| crystal | symmetry | case | lab value | functional | computed electronic band gap [eV] |
|---|---|---|---|---|---|
| S2 Zr1 | P2_1/c | - | S2 Zr1 (P-3m1): band gap = 1.82 eV | HSE06@PBE | 1.55 |
| Al2 Ca1 Si2 | P-3m1 | (11-20) surface plane, 8.3 Å thick film | bulk Al2 Ca1 Si2 (Al2 Ca1 Si2 type, P-3m1): band gap = 0 eV (a metal, no gap) | PBEsol | 0.34 |
| Hf3O8 | Cmmm | - | - | PBE | 0.00 |
| CsKAg2TiTe4 | Pma2 | - | - | LDA | 0.91 |
| Pt1 S2 Se2 Sn1 | P2/m | isolated sheet, 2 ML | - | LDA | 0.84 |
| Hg2 Se1 Te2 Zn1 | Imm2 | (100) surface plane, 4.4 Å thick film | - | LDA | 1.59 |
| Se1 Te1 | C2 | - | Se0.5Te0.5 (alloy, P3121): optical gap = 0.75 eV (approximate, nominal composition, optical absorption) | HSE06@PBE | 0.46 |
| Pt1 Si1 Ti1 | Pnma | (010) surface plane, 9.5 Å thick film | - | HSEsol | 0.00 |
| In1 O4 Sc1 Zn1 | R3m | - | - | mBJ | 3.43 |
| Al2 Co1 Ni1 | Cmcm | (001) surface plane, 8.2 Å thick film | - | PBE | 0.00 |
| ordered Li2S0.5Se0.5 | R-3m | (11-20) surface plane, 6.2 Å thick film | - | revTPSS | 3.25 |
| La2 Nb1 O7 Y1 | Ama2 | - | - | LDA | 3.02 |
| Br4 Ca1 Cd1 | P2/m | isolated sheet, 3 ML | - | r2SCAN+D3(BJ)-ATM | 3.82 |
| Pb1 S1 Sn1 Te1 | R3m | (11-20) surface plane, 6.6 Å thick film | - | HSE06@PBE | 0.78 |
| CaF2 | - | (010) film, about 7 Å thick, with Br for the outermost F | - | HSEsol | 6.47 |
| ordered In0.5Al1.5O3 | R3 | - | - | RPBE+D3 | 3.63 |
| open-framework Si (Si24) | - | (001) surface plane, 6.3 Å layer with hydrogen surface passivation | bulk Si (orthorhombic o-Si24 (CAS zeolite type), Cmcm): band gap = 1.3 eV (quasidirect, approximate) | PBE | 0.73 |
| Cu1 Sb3 Zr2 | P-4m2 | - | - | PBEsol | 0.00 |
| F1 Mn1 O1 | Pnma | - | - | r2SCAN+rVV10 | 0.00 |
| Bi1 Lu1 Sb1 Sc1 | R3m | (11-20) surface plane, 4.3 Å thick film | - | PBE | 0.50 |
| NiAs-type RhBi | P63/mmc | (10-10) surface, 3.6 Å film | bulk RhBi (B8_1, P63/mmc): band gap = 0 eV (a metal, no gap) | PBE | 0.00 |
| Cu1 O3 Sr2 | Immm | (001) surface plane, 6.3 Å thick film | bulk Cu1 O3 Sr2 (single-chain cuprate, Immm): band gap = 1.5 eV | PBEsol | 0.00 |
| Ge2 Sb2 Te5 | Cm | (010) surface plane, 6.0 Å thick film | bulk Ge2 Sb2 Te5 (alloy, P-3m1): optical gap = 0.5 eV (optical absorption edge) | HSE06 | 0.69 |
| ordered Sn0.5Ge0.5O2 | Pmn2_1 | (100) surface plane, 4.6 Å thick film | - | PBEsol | 0.17 |
| Al1 B1 N2 | Pmn2_1 | - | - | HSE06@PBE | 5.57 |
| Ag3 Sn1 | - | thin (100)-oriented layer, thickness ~7 Å, Cu replacing the outermost Ag atoms | - | WC | 0.00 |
| Pb1 Sn1 Te2 | P4/mmm | (110) surface plane, 9.5 Å thick film | - | PBEsol | 0.22 |
| As1 Bi1 O4 | I4_1/a | (001) surface plane, 8.7 Å thick film | - | LAK | 3.38 |
| Sb2 Se3 | Pnma | - | band gap = 1.18 eV (298 K) | r2SCAN+rVV10 | 1.00 |
| Ge1 S1 | - | isolated sheet | - | PBE | 1.78 |
| Hf2 Se6 Zr1 | - | isolated sheet | - | HSE06@PBE | 1.26 |
| In2 S1 Se2 | Cm | isolated sheet, 2 ML | - | HSE06@PBE | 1.38 |